Calculated properties

formula & symmetry & system & functional & remark & result & lab value \\
\hline
orthorhombic CaYAgTe3 & Cmcm, No. 63 & - & r²SCAN+D3(BJ)-ATM & - & volume 29.3 Å³/atom & - \\
YFe2Ga2C & P4/mmm & +1.5% biaxial strain in the (001) plane & PET-OMat-S (machine-learned potential) & - & volume 13.9 Å³/atom & - \\
tetragonal Ti3Pd5 & P4/mmm, No. 123 & biaxial ε∥ = +1.6%, (110) plane & MEAM (force field) & - & volume 15.5 Å³/atom & - \\
tetragonal KLiZnTe2 & I-4m2, No. 119 & - & HSE & - & theoretical band gap 2.39 eV & - \\
TaIr & Cmcm & - & GGA-PBEsol & - & lowest optical phonon at the zone centre (negative if imaginary) 101.1 cm⁻¹; electron-phonon coupling constant λ 0.505; electrons' mean free path at 300 K 5.898 nm & - \\
monoclinic Cu2CdSiSTe2Se & Cm, No. 8 & - & PET-OMAD-S (machine-learned potential) & - & volume 23.6 Å³/atom & - \\
C38-type MnAlGe & - & at a pressure of 10 GPa & r²SCAN & - & density of states within about 0.2 eV of the Fermi level 0.290 states/eV per atom; spin polarisation near the Fermi level 35.64 %; largest spin moment on one atom 2.366 μB & MnAlGe (Cu2Sb type, P4/nmm) at ambient pressure: ordered moment 1.7 μB (for Mn, M(I) site) \\
orthorhombic Au3Ag4 & Immm, No. 71 & - & MACE-MPA-0 (machine-learned potential) & - & volume 18.0 Å³/atom & - \\
monoclinic SiSe2 & C2/c, No. 15 & - & HSE06+D3 & - & volume 29.9 Å³/atom & SiSe2 (Ibam): volume 28.25 Å³/atom (diffraction) \\
orthorhombic SrCaMgAsP & Cmc2_1, No. 36 & - & r²SCAN & - & density 3.346 g/cm³; mean distance to the nearest neighbour 2.790 Å; lattice constant a 4.337 Å; lattice constant b 16.95 Å; lattice constant c 6.965 Å; mean distance from P to its 6 nearest neighbours 2.882 Å & - \\
tetragonal MgAl2Se4 & I-42m, No. 121 & biaxial ε∥ = -1.5%, (001) plane & r²SCAN & without LO-TO splitting & top optical phonon 429 cm-1 & - \\
trigonal CsPdO6I & P312, No. 149 & - & GGA-PBEsol & - & static permittivity 8.1 & - \\
trigonal Ba3P2O2Se6 & P-3m1, No. 164 & biaxial ε∥ = +0.75%, (0001) plane & DD-RSH-CAM+SOC & - & theoretical band gap 2.62 eV & - \\
tetragonal ZrTaNbRu3 & P4mm, No. 99 & - & MACE-MPA-0 (machine-learned potential) & without LO-TO splitting & top optical phonon 189 cm-1 & - \\
rhombohedral CdCN2 & R-3m, No. 166 & - & MN12-SX & - & theoretical band gap 3.29 eV & - \\
monoclinic PbSiO4 & P2/c, No. 13 & - & BEEF-vdW & - & energy of formation -1.67 eV/atom & - \\